Simulation summary

formula & space group & case & theory & remark & result & experiment \\
\hline
RbFeF3 & Cmmm & - & r2SCAN+U & - & density 4.54 g/cm^3; decomposition energy ΔEd (compound minus competing phases) 6 meV per atom & - \\
tetragonal Be2CoS3 & I-4m2 & - & r2SCANh & - & V/N 15.8 Å³ per atom & - \\
hexagonal barium monoferrite & P6_322 & - & r2SCAN & - & smallest commensurate supercell area on Fe(001) with at most 2% strain 246 Å²; in-plane strain for the best simple epitaxial match to the iron (001) substrate 23.3 % & - \\
tetragonal MnMo2Cl6 & P4_2/mmc & - & r2SCAN+U & - & computed minimum direct band gap 2.36 eV & - \\
monoclinic BaFeON & P2_1 & - & r2SCAN & - & density 5.56 g/cm^3; decomposition energy ΔEd (compound minus competing phases) 67 meV per atom; E_coh per atom 4.96 eV/atom & - \\
tetragonal MnFe6PtN2 & P4/mmm & - & PBE & - & maximum local magnetic moment 2.95 μ_B; magnetization 1.91 T; abs(P(EF)) 20 %; E(lowest non-FM order) − E(FM) 4 meV per magnetic atom & - \\
NaFeO2 & P41212 & - & r2SCAN+U & - & maximum local magnetic moment 3.70 μ_B; magnetization 0.00 T; E(lowest non-FM order) − E(FM) -289 meV per magnetic atom & NaFeO2 (R-3m): saturation moment per atom = 1.25 μB (in a saturating field, pulsed-field magnetization to 25 T); NaFeO2 (β, Pna21): ordered moment = 4.2 μB (for Fe, 290 K) \\
cubic manganese(I) chloride & Pm-3m & - & r2SCANh & - & E_f -0.36 eV/atom & - \\
tetragonal Na2Mn8O9 & I-4m2 & - & r2SCAN & - & maximum local magnetic moment 3.91 μ_B; magnetization 0.00 T; E(lowest non-FM order) − E(FM) -244 meV per magnetic atom & - \\
Mn2Ni3Ge & P4/nmm & - & r2SCAN & - & density 8.15 g/cm^3; E_coh per atom 4.33 eV/atom; total DOS at the Fermi energy 0.46 per eV per atom & - \\
tetragonal BaSrAlF7 & P4/nmm & - & r2SCAN & - & net magnetic moment μ 0.00 μB/atom & - \\
tetragonal Li2BaCl4 & I422 & - & r2SCAN & the crystal is unstable & oxidative stability limit versus lithium 3.96 V & - \\
tetragonal BaSr2GaO4F & I4/mcm & - & r2SCAN & - & density 5.68 g/cm^3; decomposition energy ΔEd (compound minus competing phases) -45 meV per atom; E_coh per atom 5.35 eV/atom & - \\
tetragonal CsMnCl4 & P4/mmm & - & r2SCAN+U+rVV10 & - & misfit strain for the best symmetry-preserving match to ZnO(0001) 1.7 %; minimum matching area on ZnO(0001) within 2% lattice mismatch 24 Å²; misfit strain ε on Ni(001) (optimal simple match with symmetry preserved) 1.7 %; epitaxial strain on ZnO(0001) (best simple match) 1.7 % & - \\
tetragonal KCo2S2 & I4/mmm & - & r2SCAN & - & E_f -0.74 eV/atom & - \\
tetragonal ThMn2Si2 & I4/mmm & - & r2SCAN & - & net magnetic moment μ 0.00 μB/atom & - \\
cubic TaRe & Pm-3m & - & r2SCAN & - & E_f -0.51 eV/atom & - \\
L21 Pd2MnAl & - & - & r2SCAN & - & E_f -0.72 eV/atom & - \\
Mn2CoGe2 & I4/mmm & - & r2SCAN & - & V/N 13.6 Å³ per atom & - \\
orthorhombic Li2ThO3 & Immm & - & r2SCAN & - & net magnetic moment μ 0.00 μB/atom & - \\
BaLaO(BO3) & P-421m & - & r2SCAN & - & net magnetic moment μ 0.00 μB/atom & - \\
hexagonal CrVO3 & P6_3/mmc & - & r2SCAN+U & - & maximum local magnetic moment 2.63 μ_B; magnetization 1.12 T; abs(P(EF)) 97 %; E(lowest non-FM order) − E(FM) 21 meV per magnetic atom & - \\
Co3Al & Fm-3m & transition: Curie & PBE linear response & - & Weiss temperature from linear-response exchange parameters 1292 K; spin-wave bandwidth (linear response) 968 meV; spin-wave stiffness D from linear response 606 meV Å² & - \\
orthorhombic KLi2F3 & Immm & - & r2SCAN & - & density 2.68 g/cm^3; decomposition energy ΔEd (compound minus competing phases) 10 meV per atom; E_coh per atom 4.19 eV/atom & - \\